Computed values

[r2SCAN meta-GGA] ordered Mg0.5Zn0.5Se (space group #166), +2% uniaxial strain along [0001]: calculated band gap = 0.78 eV
[LAK] Fe3Mn6GeSi2 (space group P-3m1), -0.75% biaxial strain in the (0001) plane: calculated band gap = 0.00 eV
[PBE+D3(BJ)] trigonal Se (space group P3221): calculated band gap = 0.46 eV [lab value: band gap = 1.86 eV]
[HSE06@PBE] P2S3 (diphosphorus trisulfide) (space group #62): calculated band gap = 1.21 eV
[HSE06@PBE] lithium silver gallium sulfide (LiAgGa2S4) (space group #121), +2.4% biaxial strain in the (001) plane, other dimensions held: calculated band gap = 2.35 eV
[B3LYP] BiCuSeO (space group #129), at 16 GPa: calculated band gap = 1.98 eV [lab value: BiCuSeO (P4/nmm) at ambient pressure: band gap = 0.82 eV (powder, infrared diffuse reflectance)]
[GFN1-xTB (tight binding)] B2NP (space group #8), +0.75% biaxial strain in the (001) plane: calculated band gap = 1.93 eV
[HSEsol] spinel manganese gallium oxide: calculated band gap = 3.04 eV
[GW (G0W0@PBEsol)] ordered Ge0.25Si0.75O2 (space group #71), +0.75% biaxial strain in the (001) plane: calculated band gap = 6.38 eV
[optB86b-vdW] Zr2FePt3 (space group R-3m) (remark: doubtful): calculated band gap = 0.00 eV
[HSE06 hybrid DFT] scandium barium tin oxide (Sc2BaSnO6) (space group #146): calculated band gap = 4.38 eV
[HSE06 hybrid DFT] BiSbSe3, freestanding sheet: calculated band gap = 1.14 eV
[r2SCAN+D3(BJ)] Al8Te4Se3S (space group #156), -3.6% biaxial strain in the (0001) plane: calculated band gap = 0.85 eV
[GW (G0W0@PBE)] LuCuNCl (space group P3m1) (remark: doubtful): calculated band gap = 2.32 eV
[HSEsol] TiMoS2Se2 (space group P3m1): calculated band gap = 0.00 eV
[GGA-PBEsol] GeSi5C6 (space group #157), on the lattice of SnSi5C6: calculated band gap = 2.29 eV
[SCAN] MgCdZn2Si2O8 (space group #5), -1.5% biaxial strain in the (010) plane: calculated band gap = 3.11 eV
[rVV10] CdI2-type platinic oxide, +3.6% biaxial strain in the (0001) plane: calculated band gap = 0.91 eV [lab value: PtO2 (P-3m1): band gap = 1.8 eV (nanostructure, quoted from Jin et al.)]
[PBE0] Gd2O2Te (gadolinium oxytelluride) (space group #139) (remark: doubtful: the step to a band edge, which was taken from another method's bands, may not hold here): calculated band gap = 2.99 eV
[HSE06@PBE] ordered Hf0.5Zr0.5Cl4 (space group #2), -3.6% biaxial strain in the (100) plane: calculated band gap = 5.07 eV
[HSE06@PBE] CdZnSiGeO6 (space group #146): calculated band gap = 4.06 eV
[HSE06@PBE] ZnO (zinc monoxide): calculated band gap = 2.67 eV [lab value: band gap = 3.37 eV (300 K)]
[GGA-PBE] LuAlO3 (lutetium orthoaluminate) (space group #155), on the lattice of ScAlO3: calculated band gap = 4.65 eV
[HSE06@PBE] lutetium lead oxide (Lu2Pb2O7) (space group #12): calculated band gap = 2.58 eV
[DFT-LDA] AlB3N4 (space group #115), +3% biaxial strain in the (110) plane: calculated band gap = 2.69 eV
[GGA-PBEsol] GeSi5 (space group #8), +2.4% biaxial strain in the (001) plane: calculated band gap = 0.33 eV
[LAK] lanthanum rhodium arsenide (LaRh2As2) (space group #129), +1.5% biaxial strain in the (001) plane, other dimensions held: calculated band gap = 0.00 eV [lab value: unstrained LaRh2As2 (tetragonal CaBe2Ge2-type, P4/nmm): band gap = 0 eV (metallic, no gap)]
[HSE06 hybrid DFT] ordered ZnS0.6Se0.4 (space group #160), at 3 GPa: calculated band gap = 2.90 eV
[r2SCAN meta-GGA] Ru (elemental ruthenium), +1.5% biaxial strain in the (10-10) plane, other dimensions held: calculated band gap = 0.00 eV [lab value: unstrained Ru (hexagonal, P63/mmc): band gap = 0 eV (a metal, no gap)]
[rev-vdW-DF2] TaPtSe4 (space group C2/c), +1.5% uniaxial strain along [010]: calculated band gap = 0.00 eV
[GFN1-xTB (tight binding)] NbPtS4 (space group P2/m), at 1 GPa: calculated band gap = 0.00 eV
[r2SCAN meta-GGA] Sn3C2Ge (space group P63mc), -2.25% biaxial strain in the (0001) plane, other dimensions held: calculated band gap = 0.00 eV